DFT results

Calculations on α-NaCoO₂ (uniaxial [1-100] strain of +0.5%) with DFT-PBEsol (remark: without LO-TO splitting) yield a maximum zone-center phonon frequency (no LO-TO splitting) of 575 cm-1. Measurements on unstrained NaCoO2 (R-3m) find a highest zone-centre phonon of 586 cm⁻¹ (powder, Raman scattering).
With DFT-r2SCAN, we obtain for MgCd₂Zn₃S₆ (P3m1) (+2% equibiaxial strain in (11-20), other strain components zero) a hole eff. mass (directional harmonic avg.) of 0.615 m0, an elastic strain energy of 7.933 meV atom⁻¹ and an average in-plane normal stress (+ tensile, − compressive) of 2.973 GPa.
With SOGGA11, we obtain for Mo₄ZrN₄ (I4/m) an average volume per atom of 10.9 Å3/atom.
Calculations on B₅P₂AsSb₂ (Imm2) with DFT-r2SCAN yield a hole eff. mass (directional harmonic avg.) of 0.230 m0, a Voigt–Reuss–Hill shear modulus of 122.3 GPa, a Young's modulus (Voigt–Reuss–Hill average) of 280.9 GPa, a Poisson's ratio νH in the Hill approximation of 0.148 and a calculated Vickers hardness (empirical relation) of 18.47 GPa.
Calculations on Mg₂Ge₃ZnS₆ (P2/m) (under 3 GPa) with DFT (LDA) yield a computed bandgap of 0.00 eV.
With r²SCAN+rVV10, we obtain for C₆Cl₄Te₆Ru₂ (C2/m) (under 2 GPa) (remark: doubtful) an average electron effective mass of 0.59 m0.
Calculations on Mg2Ga2O5 (P63/mmc) with SCAN (remark: doubtful: it includes the strain energy of another functional's geometry) yield an E_form of -2.45 eV/atom.
Calculations on Cd₂HgSe₂Te (Cm) with DFT-HSE06 yield an E_form of -0.55 eV/atom.
With DFT-PBEsol, we obtain for Tl2CdPbS4 (P4/nbm) an E_form of -0.29 eV/atom.
With DFT-HSE06, we obtain for ilmenite NiTiO3 (R-3) (at 8 GPa) an average volume per atom of 9.7 Å3/atom. As measured, NiTiO3 (R-3) at ambient pressure has a volume of 10.11 Å³/atom (diffraction).
With r²SCAN+D3(BJ), we obtain for OF₂ (Pnma) (under 2 GPa) (remark: doubtful) an average electron effective mass of 1.76 m0.
With WC, we obtain for ScBiO₃ (C2/m) an E_form of -2.55 eV/atom.